Calculations on K2CaHfS4 in P2/m with GW (G₀W₀@HSE06) yield a computed band gap of 3.0 eV.
Calculations on TaNb2Si6 in C222 with TPSS yield a computed band gap of 0.0 eV.
As measured, TiIrSb (F-43m) at ambient pressure has an optical gap of 2.4 eV (diffuse reflectance). With r2SCAN, we obtain for half-Heusler TiIrSb in F-43m (external pressure of 2 GPa) a computed band gap of 1.1 eV.
Calculations on Sc3GaAl2N6 in P3m1 with GW (G₀W₀@PBEsol) yield a computed band gap of 4.2 eV.
With DD-r2SCANH+SOC, we obtain for RbKNaTiOF5 in Imm2 a computed band gap of 9.4 eV.
Calculations on HfZrTi2S8 in P3m1 with LC-ωPBE yield a computed band gap of 5.5 eV.
With LDA, we obtain for VSe in P6_3/mmc (remark: not the ground state) a computed band gap of 0.0 eV.
With HSE06, we obtain for CdV2Te4 in C2/m (cell parameters taken from MgV2Te4) a computed band gap of 0.0 eV.